Simulation summary

crystal & symmetry & system & theory & remark & formation energy [eV per atom] & observed \\
\hline
UMoC2 & Pnma & - & rVV10 & doubtful: it includes the strain energy of another functional's geometry & -0.37 & - \\
AlGa$_2$In$_3$Sb$_6$ & P31m, No. 157 & - & DFT (LDA) & - & -0.11 & - \\
RhRuVZn & F$\bar{4}$3m, No. 216 & - & DFT (PBEsol) & - & -0.36 & - \\
Bi$_3$Li$_{12}$O$_{16}$Ta & R3m, No. 160 & - & DFT (PBEsol) & - & -1.81 & - \\
LuNb$_2$O$_8$Sc & P2, No. 3 & - & DFT (r2SCAN) & - & -3.43 & - \\
Fe$_6$MoSi$_4$W & I4/mmm, No. 139 & - & GAM & - & -0.50 & - \\
Au$_{12}$CrMo$_2$ & I4/m, No. 87 & - & PET-OMat-S (machine-learned potential) & - & 0.15 & - \\
S$_5$SeSn$_2$Zr & Cm, No. 8 & nanosheet, 1L & PET-OMat-S+D3(BJ) (machine-learned potential) & - & -0.75 & - \\
Ti3Cu2Ga & P4/mmm & - & optB86b-vdW & doubtful: it includes the strain energy of another functional's geometry & -0.22 & - \\
MgPb4S4Se & C2/m & - & DFT (r2SCAN) & - & -0.85 & - \\
Nb$_2$Pd & I4/mcm, No. 140 & - & BEEF-vdW & doubtful: it includes the strain energy of another functional's geometry & -0.01 & - \\
AlHf$_4$Zr & P$\bar{6}$, No. 174 & - & DFT (r2SCAN) & - & -0.13 & - \\
Co$_4$Ge$_3$SiV$_4$ & P$\bar{4}$3m, No. 215 & - & WC & doubtful: it includes the strain energy of another functional's geometry & -0.49 & - \\
Ca2RhZn3 & P63/mmc & - & MACE-MPA-0 (machine-learned potential) & - & -0.42 & - \\
Ag$_2$CdSSiTe$_3$ & P1, No. 1 & - & DFT (PBEsol) & - & -0.18 & - \\
Co$_2$FeGe & Pm$\bar{3}$m, No. 221 & - & DFT (r2SCAN) & - & -0.15 & Co2FeGe (Fm-3m): formation enthalpy = -46.39 kJ/mol (powder, 298 K, high-temperature direct synthesis calorimetry) \\
Au8AgZn6 & R-3 & - & hybrid DFT (HSE06) & doubtful: it includes the strain energy of another functional's geometry & -0.14 & - \\
Ba$_2$Bi$_2$Zn & Ibam, No. 72 & - & DFT (r2SCAN) & - & -0.94 & - \\
BiSbSeTe$_2$ & Cm, No. 8 & - & rVV10 & - & -0.24 & - \\
HfB & Cmcm & - & r2SCAN+SOC & doubtful: it includes the strain energy of another functional's geometry & -0.78 & HfB (phase not stated): formation enthalpy = -47 kcal/mol (298 K) \\
Ni$_3$RhRu & Cm, No. 8 & - & DFT (r2SCAN) & - & 0.08 & - \\
CsO$_4$Rb$_2$Tc & I$\bar{4}$2m, No. 121 & - & DFT (r2SCAN) & - & -1.75 & - \\
InMo$_3$S$_3$ & P6$_3$/m, No. 176 & - & r2SCAN+SOC & doubtful: it includes the strain energy of another functional's geometry & -0.62 & - \\
PdTe$_6$V$_2$ & C2/m, No. 12 & nanosheet, 1L & HSE06+D3(BJ) & doubtful: it includes the strain energy of another functional's geometry & -0.22 & - \\
Ag$_4$Au$_3$Mg$_2$ & C2/m, No. 12 & - & DFT (LDA) & - & -0.31 & - \\
Pd$_2$Pt$_3$ & I4/mmm, No. 139 & - & PET-OMat-S (machine-learned potential) & - & -0.04 & - \\
CuS$_2$Se$_3$Y$_6$ & C2/m, No. 12 & - & DFT (PBEsol) & - & -1.71 & - \\
Ba$_4$Mg$_5$Y & P4/mmm, No. 123 & - & DFT (PBEsol) & - & -0.06 & - \\
F$_2$NbO$_8$VZr$_2$ & Cm, No. 8 & - & DFT (r2SCAN) & - & -3.27 & - \\
FrLiZnPo2 & I-4m2 & - & DFT (PBEsol) & - & -0.66 & - \\
AgGaP$_2$S$_6$ & C2, No. 5 & nanosheet, 1L & DFT (LDA) & doubtful: it includes the strain energy of another functional's geometry & -0.40 & - \\
La2Pt2Ga3Ge3 & C2 & - & DFT (PBEsol) & - & -0.85 & - \\